DFT results

When Sc4AlC2Pb in P-6m2 is calculated with HSE06 (remark: without LO-TO splitting), the highest zone-center phonon frequency is 570 cm-1.

When UCuAs2 (uranium copper arsenide) in P4/nmm is calculated with HSE06, the net magnetic moment is 0.55 μB/atom. When it is measured, the saturation moment per atom is 0.3175 μB (single crystal, magnetisation).

When Ge4SPoTe2 in Fmm2 is calculated with HSE06, the calculated band gap is 0.45 eV.

When Co3Ni2 intermetallic in P4/mmm is calculated with PET-OMat-S (machine-learned potential) (remark: without LO-TO splitting), the highest zone-center phonon frequency is 262 cm-1.

When ordered Ge0.5Sn0.5Hf2C2 in I-4 is calculated with LDA (remark: doubtful: it includes the strain energy of another functional's geometry), the formation energy is 0.15 eV/atom.

When ordered Al0.625Ga0.375N in C222 is calculated with HSE06, the calculated smallest direct gap is 3.770 eV.

We ran MACE-MPA-0 (machine-learned potential) on TiTa3CN3 in P3m1 and found that its shear modulus (Hill average) is 111.8 GPa, its Young's modulus (Hill average) is 299.1 GPa, its elastic constant C11 is 442.9 GPa, its elastic constant C12 is 211.7 GPa, its elastic constant C13 is 248.2 GPa and its elastic constant C33 is 468.1 GPa.

When SrMg2Ta2O8 in R3m is calculated with PBEsol, the formation energy is -2.69 eV/atom.